When an atomically thin sheet of Ga2InSe3 in Cm (1 ML) is calculated with HSE06@PBE, the computed direct band gap is 2.596 eV.
When the (100) surface of HfSnO4 in Cmmm (10.2 Å film) is calculated with optB88-vdW, the computed direct band gap is 0.916 eV.
When the (11-20) surface of AgAlS2 in P3m1 (15.7 Å film) is calculated with HSE06@PBE, the computed direct band gap is 2.602 eV. Experiment gives bulk AgAlS2 (chalcopyrite, I-42d) a band gap of 3.13 eV.
We ran PBE+D3(BJ) on the (110) surface of Sn2S3Se in Imm2 (10.5 Å thick film) and found that its computed direct band gap is 0.712 eV.
We ran HSE03 on the (100) surface of YNbO4 (yttrium niobate) in P2_1 (15.3 Å thick film) and found that its computed direct band gap is 3.826 eV. In experiments on bulk YNbO4 (C2/c), the band gap is 4.1 eV.
When the (110) surface of Na2HF in P4/mmm (4.7 Å thick film) is calculated with HSE06@PBE, the computed direct band gap is 5.013 eV.
We ran LDA on a sheet of 1T-PtSe2 in P-3m1 (1 layer) and found that its computed direct band gap is 1.568 eV.
When the (0001) surface of SiGe in P-6m2 (19.4 Å film, hydrogen-capped) is calculated with HSE06@PBE, the computed direct band gap is 1.287 eV.
When zinc-blende CdSe in F-43m is calculated with HSE06, the computed direct band gap is 1.601 eV. In experiments on it, the band gap is 1.7 eV (sphalerite, 300 K, direct).
We ran HSE06@PBE on a sheet of SnZnSe2 in R3m (2 layers) and found that its computed direct band gap is 1.478 eV.
When CuBS2 in I-42d is calculated with PBE, the computed direct band gap is 1.725 eV. In experiments on it, the optical gap is 3.61 eV (at an unstated temperature, by diffuse reflectance, on a powder).
We ran PBEsol on the (001) surface of BeLiAs in P4/nmm (12.1 Å thick film) and found that its computed direct band gap is 1.139 eV.
We ran optB86b-vdW on VGaC2 in R3m and found that its computed direct band gap is 1.371 eV.
When a sheet of rhombohedral Bi2Se3 in R-3m (2 layers) is calculated with r2SCAN+rVV10, the computed direct band gap is 0.822 eV. Experimentally, Bi2Se3 (tetradymite-type layered, R-3m) has an optical gap of 0.82 eV (few layers, film, 2 layers, optical absorption).
When rock-salt PbSe in Fm-3m is calculated with HSE06, the computed direct band gap is 0.552 eV. Experiment gives it a smallest direct gap of 0.29 eV (rocksalt, 300 K, direct).
We ran PBEsol on the (11-20) surface of InGaAlSb3 in P3m1 (8.9 Å film) and found that its computed direct band gap is 1.061 eV.